titania [No. 227] (biaxially strained by -2.25% in the (110) plane) was studied in PBEsol, where its total energy per atom referenced to zero strain equals 6.980 meV atom⁻¹ and its half-trace of the in-plane stress tensor (compression negative) equals -1.920 GPa.
Pb2ZrTiO6 [R3m] was studied in PBE, where its D_calc equals 7.778 g cm⁻³, its nearest-neighbor distance averaged over all atoms equals 2.063 Å, its lattice parameter along the a axis equals 5.777 Å, its unit-cell parameter c equals 14.39 Å and its shortest Pb–X distance (X any atom) equals 2.466 Å.
Within PBE+D4, ordered Mg₀.₂Zn₀.₈S [No. 160] is found to have a hole effective mass (harmonic mean over directions) of 0.459 mₑ.
SrPbTi2O6 [Fm-3m] was studied in PBEsol (remark: without LO-TO splitting), where its highest-frequency Γ mode without LO–TO splitting equals 816 cm-1.
Within PBE+D3, CsCl-type LaAg [No. 221] is found to have a volume per atom of 27.3 A^3/atom. Experiment gives it a volume of 26.58 Å³/atom (diffraction).
vanadium manganese aluminum oxide (VMn₂AlO₆) [No. 146] was studied in MACE-MPA-0 (machine-learned potential) (remark: not the ground state), where its volume per atom equals 10.5 A^3/atom.
Within PBE, the Ru-Pt-Ni compound Ru₂PtNi [No. 10] (pressure: 6 GPa) is found to have a lattice parameter along the a axis of 4.568 Å, a lattice parameter b of 2.674 Å, a unit-cell parameter c of 4.618 Å, a D_calc of 14.19 g cm⁻³, a nearest-neighbor distance averaged over all atoms of 2.647 Å and a minimum first-shell distance around Ni of 2.647 Å.
InGaNAs [P3m1] (+2.4% uniaxial strain along [11-20]) was studied in MACE-MPA-0 (machine-learned potential), where its total energy per atom referenced to zero strain equals 2.355 meV atom⁻¹ and its uniaxial normal stress (compression negative) equals 1.610 GPa.
ordered Sc₀.₅Al₀.₅N [No. 12] (biaxially strained by +0.8% in the (010) plane) was studied in CHGNet 0.3.0 (machine-learned potential), where its volume per atom equals 10.2 A^3/atom.
manganese nickel oxide (Mn₂NiO₃) [No. 164] (-2.4% uniaxial strain parallel to [0001]) was studied in PBE, where its D(E) averaged from about 0.2 eV below to about 0.2 eV above EF equals 1.027 states/eV per atom, its spin polarization near the Fermi level equals -29.66 % and its maximum local spin moment equals 4.014 Bohr magnetons.
cubic SrTiO3 [Pm-3m] was studied in SevenNet-l3i5+D3(BJ) (machine-learned potential), where its volume per atom equals 12.0 A^3/atom. In experiments on it, the volume is 11.91 Å³/atom (diffraction).
Within LDA, θ-aluminum oxide [No. 12] (+0.8% uniaxial strain parallel to [010]) is found to have a maximum distance from O to its first-shell neighbors of 1.991 Å and an average strain perpendicular to the loading direction of -0.178 %.
Within PBE, lithium scandium sulfide (LiScS₂) [No. 187] is found to have a volume per atom of 21.1 A^3/atom.
Within PBE, strontium aluminum tantalate [No. 123] is found to have a hole effective mass (harmonic mean over directions) of 1.320 mₑ.
Sc₂H₃P₃O₉ [No. 176] (+1.5% biaxial (0001) strain at constant perpendicular cell length) was studied in PBE, where its nearest-neighbor distance averaged over all atoms equals 1.552 Å, its minimum first-shell distance around Sc equals 2.027 Å and its maximum distance from Sc to its first-shell neighbors equals 2.228 Å.
Within PBEsol, the Fe-Ir compound FeIr [No. 166] (biaxially strained by +3% in the (0001) plane) is found to have a net magnetic moment μ of 0.00 Bohr magnetons per atom.